Task: estimate the r²SCAN+rVV10 result for TiMo$_3$As$_4$ (titanium molybdenum arsenide) in Pm.
Answer: E$_{form}$ -0.5 eV/atom

Task: estimate the r²SCAN+rVV10 result for the Ba-In compound Ba$_2$In in Pnma.
Answer: K$_0$ 16 GPa

Task: estimate the r²SCAN result for the V-Rh-Be compound VRh$_2$Be in Fm$\bar{3}$m.
Answer: largest site-resolved magnetic moment 0.60 Bohr magnetons, saturation magnetic polarisation J$_s$ 0.21 T, absolute value of the spin polarization at E$_F$ 77 % and min(E$_{non}$-FM) − E$_{FM}$ 21 meV per magnetic atom

Task: estimate the r²SCAN result for NdNiGe$_3$ (neodymium nickel germanide) in Cmmm.
Answer: K$_0$ 103 GPa

Q: What does r²SCAN give for Li$_8$NbO$_6$ (lithium niobium oxide) in P$\bar{1}$?
A: The K$_0$ is 105 GPa.

Task: estimate the HSE06 result for Lu$_2$ZrO$_5$ (lutetium zirconium oxide) in Cmcm.
Answer: E$_{form}$ -3.6 eV/atom

Q: What does B3LYP give for Cu$_8$Sn$_3$TaS$_{12}$ (copper tin tantalum sulfide) in P1?
A: The E$_{form}$ is -0.5 eV/atom.

Task: estimate the HSE06 result for NdMnO3 in Pnma (remark: 4f levels left out).
Answer: calculated band gap 2.9 eV

Q: What does the study of a defect (r²SCAN, along one configuration coordinate) give for a Cu-on-In substitution in ordered In$_{0.25}$Al$_{0.75}$P in P$\bar{4}$3m?
A: The FWHM of the defect emission band at 300 K is 0.24 eV and the Huang-Rhys factor of the defect is 5.0.

Q: What does derived from HSE06, and from the study of doping limits (r²SCAN+rVV10, against HSE06's band edges) give for MgGeP$_2$ in I$\bar{4}$2d?
A: The Fermi energy range ΔE$_F$ between the two doping limits is 1.53 eV.

Q: What does HSE06 give for LiPbI3 in R-3?
A: The calculated min. direct gap is 3.61 eV.

Task: estimate the RPBE result for a (011) slab of CuPSe in Pnma.
Answer: O adsorption energy (RPBE) 0.15 eV

Q: What does HSE06 give for K$_4$TeO$_5$ in I4?
A: The calculated band gap is 3.5 eV.

Q: What does r²SCAN give for orthorhombic SnWO$_4$?
A: The density ρ is 7.36 g cm⁻³, the formation energy with respect to competing phases is -2 meV/atom and the cohesive energy is 5.77 eV/atom.

Q: What does r²SCAN+rVV10 give for ordered Mg$_{0.2}$Zn$_{0.8}$O in P3m1?
A: The G-modulus is 42 GPa and the Young's modulus of elasticity is 116 GPa.

Q: What does r²SCAN give for MgInGaTe$_4$ (magnesium indium gallium telluride) in I$\bar{4}$?
A: The magnetic moment per atom is 0.0 μ_B/atom.

Task: estimate the r²SCAN, against HSE06's band edges result for Fe on In's site in CuMg2InS4 in I-42m.
Answer: acceptor ionization energy ΔE$_A$ from the valence band edge 1.80 eV and deepest defect level measured from the nearest band edge 0.61 eV

Task: estimate the r²SCAN result for a (110) slab of TiZn$_2$Ge (titanium zinc germanide) in P4/mmm.
Answer: vacuum work function 4.0 eV

Q: What does r²SCAN give for a neutral Mg-site vacancy in stannite-type Cu$_2$MgSnS$_4$?
A: The vacancy-induced change in total magnetic moment is 0.00 Bohr magnetons.

Task: estimate the r²SCAN result for a neutral O-site vacancy in MgIrO$_4$ (magnesium iridium oxide) in P2/c.
Answer: vacancy-induced change in total magnetic moment 0.24 Bohr magnetons

Q: What does r²SCAN give for moganite (SiO2) in C2/c?
A: The average volume per atom is 13 Å³/atom.
In experiments on SiO2 (C2/c), the volume is 12.67 Å³/atom (298 K, diffraction).

Q: What does band alignment in G0W0 (on r²SCAN's bands) give for a (010) slab of BiCd$_2$O$_2$(AsO$_4$) in Cmc2$_1$?
A: The E$_{vac}$ − E$_{VBM}$ at the G0W0 level is 7.75 eV, the depth of the G0W0 quasiparticle conduction band edge below the vacuum level is 3.93 eV, the G0W0 hole injection barrier from GaAs at the lowest-energy surface is 2.01 eV, the G0W0 limiting barrier height from GaAs is 0.24 eV and the ΔE$_c$ relative to GaAs (G0W0, most stable surface) is 0.24 eV.

Task: estimate the r²SCANh result for Ag16Cu8P8TeS31 in P1.
Answer: E$_{form}$ -0.3 eV/atom

Q: What does r²SCAN+U give for CrP$_3$O$_9$ in P2$_1$/c (remark: the magnetic order is undecided)?
A: The magnetic moment per atom is 0.0 μ_B/atom.

Task: estimate the r²SCAN result for BaSn2P2 in R-3m.
Answer: average volume per atom 28 Å³/atom

Q: What does the study of a defect (r²SCAN, against HSE06's band edges) give for Co at an interstitial site in MgBeSn$_2$P$_4$ (magnesium beryllium tin phosphide) in I$\bar{4}$?
A: The formation energy of the defect with the Fermi level at mid-gap, under growth conditions that favour it is 2.85 eV and the interstitial E$_f$ at E$_F$ = E$_g$/2 (elemental chemical potential) is 1.45 eV.

Q: What does r²SCAN+rVV10 give for a (02$\bar{2}$1) slab of Mg$_3$Al$_2$Se$_6$ (magnesium aluminum selenide) in R3?
A: The surface energy per unit area is 0.6 J m⁻².

Task: estimate the G0W0 with the Bethe-Salpeter equation (from r²SCAN) result for BiIn(BO$_3$)$_2$ in C2 (remark: estimated for the indirect exciton, with the direct one at 5.43 eV).
Answer: calculated E$_g$^opt (G0W0+BSE) 5.05 eV

Task: estimate the r²SCAN result for ScTiN$_2$ (scandium titanium nitride) in R$\bar{3}$m.
Answer: G-modulus 193 GPa and Young's modulus of elasticity 462 GPa

Q: What does r²SCAN give for Cl at an interstitial site in Co-Ni compound Co$_7$Ni$_3$ in Amm2 (remark: with the framework broken)?
A: The binding energy (BE) of one additional Cl atom is -4.62 eV.

Task: estimate the r²SCAN result for Cd$_2$ZnTe$_2$Se in Imm2.
Answer: magnetic moment per atom 0.0 μ_B/atom

Task: estimate the r²SCAN result for the La-Mg-Hf-Ir compound La$_8$MgHf$_{15}$Ir$_{16}$ in P$\bar{4}$m2.
Answer: average volume per atom 22 Å³/atom